Computed values

Compound; Space group; Case; Functional; Remark; Result; lab value
tetragonal Bi₂O₂S; I4/mmm, No. 139; -; r2SCAN; -; "calculated widest gap in the density of states around E_F 1.172 eV; calculated energy separation between the highest filled and lowest empty states 1.172 eV"; -
In2GaPAs2; Imm2; neutral As-on-P antisite, 30-atom cell; HSE03; -; "calculated widest gap in the density of states around E_F 0.735 eV; calculated energy separation between the highest filled and lowest empty states 0.735 eV"; -
orthorhombic NaSnP; Cmc2₁, No. 36; phosphorus-site silicon, ε_biaxial = +1%, strain plane (101̄0) in the ordered-cell basis, doping level 1/8; PBEsol; -; "calculated widest gap in the density of states around E_F 0.305 eV; calculated energy separation between the highest filled and lowest empty states 0.000 eV"; undoped NaSnP (P63mc): optical gap = 0.95 eV (from a Tauc plot for an indirect gap, at an unstated temperature, by diffuse reflectance)
monoclinic Na₃BN₂; P2₁/c, No. 14; -; HSE06@PBE; -; "calculated widest gap in the density of states around E_F 2.707 eV; calculated energy separation between the highest filled and lowest empty states 2.707 eV"; -
rhombohedral TlBiS₂; R3̄m, No. 166; neutral bismuth antisite on the thallium site, (0001)-oriented, in-plane biaxial strain of +1.5%, supercell size 28 atoms; RPBE; -; "calculated widest gap in the density of states around E_F 0.615 eV; calculated energy separation between the highest filled and lowest empty states 0.000 eV"; undoped TlBiS2 (R-3m): band gap = 0.4 eV
InGaAl2O6; R3; -; HSE06; -; "calculated widest gap in the density of states around E_F 4.668 eV; calculated energy separation between the highest filled and lowest empty states 4.668 eV"; -
rhombohedral ZnZrI₆; R3, No. 146; -; HSE06@PBE; -; "calculated widest gap in the density of states around E_F 2.483 eV; calculated energy separation between the highest filled and lowest empty states 2.483 eV"; -
α-Na₂MoO₄; -; molybdenum-site niobium, site fraction 1/4; HSE03; -; "calculated widest gap in the density of states around E_F 4.660 eV; calculated energy separation between the highest filled and lowest empty states 0.281 eV; total magnetic moment per cell 1 μ_B; highest spin moment of any atom 0.237 μ_B"; undoped Na2MoO4 (Fd-3m): optical gap = 4.57 eV (absorption edge from [F(R)hv]^2 plot, UV-Vis diffuse reflectance)
trigonal WMoSSe₃; P3m1, No. 156; neutral vacant sulfur site, periodic cell with 24 atoms; HSE06@PBE; doubtful: the step to a band edge, which was taken from another method's bands, may not hold here; "calculated widest gap in the density of states around E_F 0.924 eV; calculated energy separation between the highest filled and lowest empty states 0.924 eV"; -
monoclinic Cd₃Zn₂S₅; Cm, No. 8; -; PBE0@PBE; -; "calculated widest gap in the density of states around E_F 2.957 eV; calculated energy separation between the highest filled and lowest empty states 2.957 eV"; -
orthorhombic SnGeO₄; Cmmm, No. 65; neutral vacant tin site, periodic cell with 24 atoms; HSE06; doubtful; calculated widest gap in the density of states around E_F 1.422 eV; -
trigonal InGa₃S₄; P3m1, No. 156; gallium-site zinc (site 2 of 3), site fraction 1/12; revPBE+D3(BJ); -; "calculated widest gap in the density of states around E_F 0.984 eV; calculated energy separation between the highest filled and lowest empty states 0.000 eV"; -
rhombohedral MoSSe; R3m, No. 160; sulfur-site chlorine, 11.1% Cl-doped, at a (0001) biaxial strain of -3% (ordered structure's axes); GFN1-xTB (tight binding); -; "calculated widest gap in the density of states around E_F 0.813 eV; calculated energy separation between the highest filled and lowest empty states 0.000 eV"; MoSSe (P3m1): optical gap = 1.78 eV (film, 1 layer, 0 K, photoluminescence of the neutral exciton)
SnPtSe₄; -; sheet, at an in-plane biaxial strain of -2%; r2SCAN+rVV10; -; "calculated widest gap in the density of states around E_F 0.931 eV; calculated energy separation between the highest filled and lowest empty states 0.931 eV"; -
CaPbS2; R-3m; Se substituting for S, 1 in 14; PBEsol; -; "calculated widest gap in the density of states around E_F 1.582 eV; calculated energy separation between the highest filled and lowest empty states 1.582 eV"; -
monoclinic YScInN₃; C2/m, No. 12; -; r2SCAN; -; "calculated widest gap in the density of states around E_F 1.312 eV; calculated energy separation between the highest filled and lowest empty states 1.312 eV"; -
rhombohedral ScZnInO₄; R3m, No. 160; -; PBE; -; "calculated widest gap in the density of states around E_F 1.726 eV; calculated energy separation between the highest filled and lowest empty states 1.726 eV"; -
orthorhombic AlGa₂N₃; Imm2, No. 44; neutral vacant nitrogen site (next to 1 Al and 3 Ga), periodic cell with 30 atoms; PBEsol+D3; -; "calculated widest gap in the density of states around E_F 2.087 eV; calculated energy separation between the highest filled and lowest empty states 0.031 eV"; AlGa2N3 (alloy, P63mc): band gap = 4.09 eV (film, photoluminescence peak)
NaIO2F2; Cmcm; -; r2SCAN; -; "calculated widest gap in the density of states around E_F 4.926 eV; calculated energy separation between the highest filled and lowest empty states 4.926 eV"; -
orthorhombic HfZr₃O₈; Pmm2, No. 25; oxygen-site fluorine (site 6 of 6), doped with 6.25% fluorine; PBE; -; "calculated widest gap in the density of states around E_F 4.176 eV; calculated energy separation between the highest filled and lowest empty states 0.000 eV"; -
4H-ZnS; P6₃mc, No. 186; zinc-site indium (site 1 of 2), doped with 25% indium; PBE+D3; -; "calculated widest gap in the density of states around E_F 0.626 eV; calculated energy separation between the highest filled and lowest empty states 0.000 eV"; undoped ZnS (4H, P63mc): band gap = 3.85 eV
monoclinic ScInSi₂O₇; C2, No. 5; indium-site tin, site fraction 1/4; PBEsol; -; "calculated widest gap in the density of states around E_F 2.459 eV; calculated energy separation between the highest filled and lowest empty states 0.000 eV"; -
monoclinic Ba₂LaNbO₆; C2/m, No. 12; lanthanum-site scandium, site fraction 1/4; r2SCAN; -; "calculated widest gap in the density of states around E_F 3.386 eV; calculated energy separation between the highest filled and lowest empty states 3.386 eV"; -
monoclinic AuAlC₂N₄; C2/m, No. 12; -; PBE; -; "calculated widest gap in the density of states around E_F 1.957 eV; calculated energy separation between the highest filled and lowest empty states 1.957 eV"; -
spinel MgCo₂O₄; -; neutral vacant cobalt site, periodic cell with 28 atoms; HSE06; -; "calculated widest gap in the density of states around E_F 1.049 eV; calculated energy separation between the highest filled and lowest empty states 0.492 eV; total magnetic moment per cell 3 μ_B; highest spin moment of any atom 0.357 μ_B"; -
orthorhombic Ag₂O₃; Fdd2, No. 43; neutral vacant oxygen site (2-fold site), periodic cell with 30 atoms; HSE06@PBE; -; "calculated widest gap in the density of states around E_F 0.995 eV; calculated energy separation between the highest filled and lowest empty states 0.995 eV"; -
SnSi2C3; Cm; Al substituting for Si (site 1 of 4), 1 in 8; PBE; -; "calculated widest gap in the density of states around E_F 0.993 eV; calculated energy separation between the highest filled and lowest empty states 0.000 eV"; -
tetragonal Sr₂ZrTiO₆; I4/m, No. 87; zirconium-site bismuth, site fraction 1/4; PBE; -; "calculated widest gap in the density of states around E_F 1.026 eV; calculated energy separation between the highest filled and lowest empty states 0.000 eV"; -
B1 CsCl; -; -; WC; -; "calculated widest gap in the density of states around E_F 5.135 eV; calculated energy separation between the highest filled and lowest empty states 5.135 eV"; CsCl (Pm-3m): band gap = 8.2 eV
Al4Sb2AsP; P-42m; -; WC; -; "calculated widest gap in the density of states around E_F 0.565 eV; calculated energy separation between the highest filled and lowest empty states 0.565 eV"; -
triclinic TeSe₅; P1, No. 1; neutral selenium antisite on the tellurium site, periodic cell with 30 atoms; HSE06@PBE; -; "calculated widest gap in the density of states around E_F 1.227 eV; calculated energy separation between the highest filled and lowest empty states 1.227 eV"; -
HfZr4O10; I4/m; -; WC; -; "calculated widest gap in the density of states around E_F 3.250 eV; calculated energy separation between the highest filled and lowest empty states 3.250 eV"; -